Calculated properties

According to PBEsol, Ru4Pt2NiAl7 (C2/m) (remark: without LO-TO splitting) has a top zone-centre optical mode of 384 1/cm. According to GAM, plutonium monosilicide (Fm$\bar{3}$m) (remark: not the ground state; without LO-TO splitting) has a top zone-centre optical mode of 215 1/cm. At the SevenNet-0 (machine-learned potential) level, Cs$_{2}$TlAs (Amm2) (remark: doubtful: it relaxed to a cell whose proportions differ from the given one's by over 8%; without LO-TO splitting) shows a top zone-centre optical mode of 134 1/cm. At the MACE-MPA-0 (machine-learned potential) level, Ge3Sn8C (P3m1) (remark: without LO-TO splitting) shows a top zone-centre optical mode of 462 1/cm. According to PET-MAD-S 1.6+D3(BJ) (machine-learned potential), CClN (P4/nmm) (remark: without LO-TO splitting) has a top zone-centre optical mode of 2209 1/cm. In the lab, CClN (Pmmn) shows a highest zone-centre phonon of 2210 cm⁻¹ (polycrystal, 78 K, Raman). At the SevenNet-l3i5 (machine-learned potential) level, MgTiBr$_{6}$ (R$\bar{3}$) (remark: without LO-TO splitting) shows a top zone-centre optical mode of 251 1/cm. According to CHGNet 0.3.0 (machine-learned potential), CoIn$_{2}$PbO$_{6}$ (R3) (remark: without LO-TO splitting) has a top zone-centre optical mode of 457 1/cm. At the MACE-MPA-0 (machine-learned potential) level, Sc$_{3}$Nb$_{3}$Rh$_{4}$In$_{6}$ (Amm2) (remark: without LO-TO splitting) shows a top zone-centre optical mode of 203 1/cm.